- Hf3Ru4Sb (R-3m, #166): DFT-r2SCAN average volume per atom 16.6 Å³ per atom
- MgCdGe2As4 (C2, #5), I-4-ordered: SevenNet-l3i5+D3(BJ) (machine-learned potential) average volume per atom 24.9 Å³ per atom
- Y2Ag (P-62m, #189), under 1 GPa pressure: DFT-PBEsol average volume per atom 25.9 Å³ per atom
- ordered InSe1.25S0.75 (Cm, #8), 33% unlike-species pairs, Cm ordering: HSE06+D3 average volume per atom 25.1 Å³ per atom
- copper zinc germanium sulfide (Cu2ZnGeS4) (Aem2, #39): DFT-r2SCAN average volume per atom 18.5 Å³ per atom
- SrHg2InBi (C2/m, #12), +2% biaxial strain parallel to (010): BEEF-vdW average volume per atom 32.6 Å³ per atom
- Al3Cu4 (I4/mmm), -1% uniaxial strain along [001]: EAM (force field) average volume per atom 13.6 Å³ per atom
- Ba2MgHgAs4 (I-4m2, #119): DFT-r2SCAN average volume per atom 27.0 Å³ per atom
- chromium nitride (CrN) (P6_3/mmc, #194), uniaxial [1-100] strain of -1%: DFT-r2SCAN average volume per atom 8.0 Å³ per atom; vs measured: unstrained CrN (Fm-3m): volume = 8.92 Å³/atom (diffraction)
- C17H15NO4 (P1), +2% biaxial strain in the (001) plane: PET-MAD-S 1.6+D3(BJ) (machine-learned potential) average volume per atom 9.5 Å³ per atom; vs measured: unstrained C17H15NO4 (P1): volume = 10.02 Å³/atom (293 K, diffraction)
- magnesium indium sulfide (MgIn2S4) (P6_3mc, #186), uniaxial [1-100] strain of -1%: SevenNet-l3i5+D3(BJ) (machine-learned potential) average volume per atom 23.4 Å³ per atom; vs measured: unstrained MgIn2S4 (Fd-3m): volume = 21.80 Å³/atom (diffraction)
- Zr2VCr2N5 (R3m, #160): SevenNet-l3i5 (machine-learned potential) average volume per atom 10.0 Å³ per atom
- Pd2CuSn4 (R-3m), +1% biaxial strain in the (11-20) plane: DFT-r2SCAN average volume per atom 20.9 Å³ per atom
- ordered Cu4Sn0.5Ge0.5 (P422, #89): PBEsol+SOC average volume per atom 13.8 Å³ per atom
- CrRh2 (I4/mmm, #139): DFT-PBEsol average volume per atom 12.8 Å³ per atom
- Li2CaMgCl6 (R3, #146): PBEsol+D3(BJ) average volume per atom 20.2 Å³ per atom